Simulation summary

formula & space group & case & theory & result & expt. \\
\hline
rhombohedral ZrSn2S6 & R-3, no. 148 & - & HSE06+D3(BJ) & wavenumber of the lowest-lying optical phonon at the Brillouin zone centre (negative if imaginary) 10.70 cm⁻¹ & - \\
rhombohedral PdNi2Ge4 & R-3m, no. 166 & +1.5% isotropic strain within the (0001) plane & PET-OMat-S (machine-learned potential) & wavenumber of the lowest-lying optical phonon at the Brillouin zone centre (negative if imaginary) 73.13 cm⁻¹ & - \\
tetragonal LiBiTi2O6 & P4mm, no. 99 & - & r2SCAN+D3(BJ)-ATM & wavenumber of the lowest-lying optical phonon at the Brillouin zone centre (negative if imaginary) 65.63 cm⁻¹; mean high-frequency relative permittivity 4.852; isotropically averaged refractive index n(λ → ∞) 2.203; birefringence n∥ − n⊥ relative to the optic axis -0.037 & - \\
rhombohedral gallium monosulfide & R-3m, no. 166 & - & rev-vdW-DF2 & wavenumber of the lowest-lying optical phonon at the Brillouin zone centre (negative if imaginary) 73.56 cm⁻¹; κl,avg (300 K) 19.30 W/mK; κph(300 K) perpendicular to the c axis 27.76 W/mK; lattice thermal conductivity in the c direction at 300 K 2.392 W/mK; average lattice thermal conductivity of the isotopically pure crystal at 300 K 20.24 W/mK & GaS (P63/mmc): thermal conductivity = 10 W/(m K) (single crystal, in the basal plane, 295 K, steady-state heat flow) \\